First-principles data

| Formula | Symmetry | Case | Theory | Remark | Result | experiment |
|---|---|---|---|---|---|---|
| antiferrodistortive strontium titanium trioxide | - | - | AM05 | - | calculated smallest direct gap 1.968 eV | band gap 3.26 eV (perovskite, single crystal, 3 K, optical absorption) |
| Ta$_{2}$N$_{2}$PCl | Pc | - | LDA | - | density of states within about 0.4 eV of the Fermi level 0.280 states/eV per atom | - |
| Y$_{2}$Se$_{2}$Te | - | two-dimensional crystal | HSE06 | doubtful | electron affinity 4.62 eV | - |
| HfVSe$_{4}$ | C2/m | - | PBE+D3(BJ) | - | lattice constant a 13.42 Å; lattice constant b 3.538 Å; lattice constant c 6.147 Å; density 6.962 g/cm³; mean distance to the nearest neighbour 2.554 Å; β of the conventional cell 117.0 ° | - |
| In2AlN2As | Imm2 | - | PET-MAD-S 1.6 (machine-learned potential) | - | formation energy -0.39 eV/atom | - |
| HfZrSi2O8 | I-4m2 | -1.6% uniaxial strain along [100] | HSE06@PBE | - | calculated band gap 7.03 eV | - |
| galena (lead monosulfide) | - | - | r2SCAN | - | volume 26.6 Å³/atom | volume 25.91 Å³/atom (150 K, diffraction) |
| CaFCl | P6$_{3}$/mmc | - | HSE06@PBE | - | calculated band gap 7.17 eV | - |